Simulation summary

Crystal, Symmetry, System, Theory, Remark, Result, experiment
intermetallic ZrPdAuSn, F-43m, lattice fixed to that of ZrPdCuSn, HSE06, -, calculated band gap 0.00 eV, -
hafnium zirconium tantalum silicide (HfZrTa2Si2), I4mm, -, TM, -, energy of formation -0.78 eV per atom, -
lanthanum scandium oxide (LaSc3O6), R3, -, HSE06+BSE, doubtful, binding energy of the lowest direct exciton 0.659 eV; energy of the lowest bright exciton 5.447 eV; refractive index at 589 nm with excitons 2.177, -
silver boride (AgB), R-3m, -, r²SCAN, -, bulk modulus 134 GPa, -
zinc tin selenide (ZnSnSe), P3m1, -, LDA, -, volume 21.3 Å³ per atom, -
Li2B2STe2Se, C2, -, PET-MAD-S 1.6 (machine-learned potential), -, energy of formation -0.53 eV per atom, -
cubic perovskite BaMoO3, Pm-3m, +0.5% axial strain in the [001] direction, HSE12s, -, "density of states within about 0.2 eV of the Fermi level 0.327 states/eV per atom; energy relative to the unstrained cell -0.161 meV/atom; uniaxial stress, positive in tension -0.093 GPa", -
Cu2ZnSnSeTe3, Cm, +1% biaxial strain in the (001) plane, r2SCAN+SOC, -, density of states within about 0.2 eV of the Fermi level 0.049 states/eV per atom, -
ScPdGa, P-6m2, -, PET-OMat-S (machine-learned potential), -, elastic constant C44 30.55 GPa; Poisson's ratio (Hill average) 0.339; longitudinal speed of sound in a polycrystal 4.522 km/s; transverse speed of sound in a polycrystal 2.233 km/s; elastic Debye temperature 286.4 K, -
intermetallic V4NiPd, Cmmm, "(001) biaxial strain, ε = +1.5%", HSE06, -, volume 12.9 Å³ per atom, -
silver strontium cadmium chloride (Ag2SrCdCl6), R3, -, r²SCAN, -, mean electron mass 0.37 electron masses, -
scandium vanadium boride (ScV2B6), P6/mmm, -, r²SCAN, -, density of states within about 0.2 eV of the Fermi level 0.296 states/eV per atom, -
SrNiAgSi2, F222, -, LDA (VWN), -, density of states within about 0.4 eV of the Fermi level 0.562 states/eV per atom, -
ZrCoGe2Si2, R3m, lattice fixed to that of TiCoGe2Si2, r²SCAN, -, resistivity from phonons at 300 K (in the basal plane) 19.97 μΩ cm; resistivity from phonons at 300 K (along c) 13.86 μΩ cm; electron-phonon coupling constant λ 0.266; electrons' mean free path at 300 K 11.56 nm, -
BeZn2Se2Te, P3m1, -, LDA, doubtful: it includes the strain energy of another functional's geometry, energy of formation -0.56 eV per atom, -
titanium gold gallium carbide (Ti4AuGaC2), P-6m2, -, SevenNet-0 (machine-learned potential), -, energy of formation -0.78 eV per atom, -
chalcopyrite MgSiN2, -, 5 GPa, r²SCAN, -, lowest optical phonon at the zone centre (negative if imaginary) 311.9 cm⁻¹; mean lattice thermal conductivity at 300 K 73.49 W/(m K); lattice thermal conductivity across the c axis at 300 K 76.75 W/(m K); lattice thermal conductivity along the c axis at 300 K 66.96 W/(m K); mean lattice thermal conductivity at 300 K with a single isotope of each element 78.81 W/(m K), "MgSiN2 (Pna21) at ambient pressure: thermal conductivity = 23 W/(m K) (ceramic, 300 K), thermal conductivity = 23 W/(m K) (polycrystal, 300 K), thermal conductivity = 21.9 W/(m K) (ceramic)"
Hf3CN2, I4/mmm, -, PET-OMAD-S (machine-learned potential), without LO-TO splitting, top optical phonon 600 cm⁻¹, -
intermetallic SrCaAu2Zn, Imm2, -1% axial strain in the [001] direction, r²SCAN, -, lattice constant a 4.254 Å; lattice constant b 6.396 Å; lattice constant c 8.965 Å; density 7.992 g/cm³; mean distance to the nearest neighbour 2.887 Å; shortest distance from Sr to its first shell of neighbours 3.142 Å, -
InS, Pnnm, -0.5% biaxial strain in the (001) plane, B1WC, -, calculated smallest direct gap 2.565 eV, "unstrained InS (Pnnm): smallest direct gap = 2.44 eV (single crystal, 300 K, optical measurements)"
manganese germanide (Mn5Ge), P-3m1, -, PBEsol, -, transverse speed of sound in a polycrystal 2.498 km/s; elastic Debye temperature 375.2 K, -
intermetallic MoIr2, Cmcm, -, r²SCAN, -, energy of formation -0.32 eV per atom, -
Zn2Ga2Sn2Bi5Sb, C2, -, r²SCAN, -, density of states within about 0.4 eV of the Fermi level 0.139 states/eV per atom; highest zone-centre vibration of the computed cell 191.5 cm⁻¹; energy of mixing from ZnGaSnSb3 and ZnGaSnBi3 in the Imm2 structure -2.132 meV/atom, -
HfZrSiGeO8, I-4m2, -, vdW-DF3-opt2, -, bulk modulus 213 GPa, -